Computed values

formula  symmetry  system  method  remark  result  measured
triclinic double perovskite Sr2MgMoO6  -  H_{O} (site 1 of 3), site fraction 1/24  DD-RSH-CAM  doubtful: the run may have ended in a false, metastable or unconverged electronic or spin state  theoretical maximum gap around the Fermi energy 3.671 eV; theoretical HOMO-LUMO gap 0.000 eV; maximum atom-resolved spin moment 0.279 μ_B  undoped Sr2MgMoO6 (P-1): optical gap = 2.7 eV (at room temperature, from the onset of optical absorption)
thortveitite-type Sc2Ge2O7  C2/m  C substituting for Ge, 1 in 6  HSE06  -  theoretical maximum gap around the Fermi energy 5.932 eV; theoretical HOMO-LUMO gap 5.932 eV  -
beta-Si3N4  P63/m, No. 176  -  HSE06  -  theoretical maximum gap around the Fermi energy 5.850 eV; theoretical HOMO-LUMO gap 5.850 eV  Si3N4 (amorphous): band gap = 5.0 eV (approximate value)
Zn8S3Te5  Pm  -  SG4  -  theoretical maximum gap around the Fermi energy 0.502 eV; theoretical HOMO-LUMO gap 0.502 eV  -